1. ErNiP (space group P6$_3$/mmc): DFT (r2SCAN) volume per atom 16.3 Å³/atom
2. LaTaVGe$_2$ (space group I-4m2): DFT (r2SCAN) volume per atom 20.0 Å³/atom
3. C$_{12}$H$_{11}$Cl$_3$N$_3$Ru (space group P-1): r2SCAN+rVV10 volume per atom 11.4 Å³/atom
4. BaSn$_5$ (space group Immm): DFT (r2SCAN) volume per atom 31.0 Å³/atom
5. La$_8$AsTe$_4$S$_3$ (space group R-3m): r2SCAN+rVV10 volume per atom 29.9 Å³/atom
6. MgCo$_4$O$_8$ (space group C2): r2SCAN+U volume per atom 9.9 Å³/atom
7. A15 Ti3Ir (space group Pm-3n): DFT (r2SCAN) volume per atom 15.7 Å³/atom [lab value: volume = 15.71 Å³/atom (diffraction)]
8. AgIn$_{12}$Sn$_6$ (space group R-3): DFT (r2SCAN) volume per atom 26.4 Å³/atom
9. α-S (space group Fddd): r2SCAN+rVV10 volume per atom 25.1 Å³/atom [lab value: volume = 25.78 Å³/atom (diffraction)]
10. Rb$_3$Li$_2$PuBr$_9$ (space group P-3m1): r2SCAN+rVV10 volume per atom 32.0 Å³/atom
11. Y6InGe2Te3 (space group C2/m): r2SCAN+rVV10 volume per atom 28.1 Å³/atom
12. FeRhAu (space group Cmcm): DFT (r2SCAN) volume per atom 14.8 Å³/atom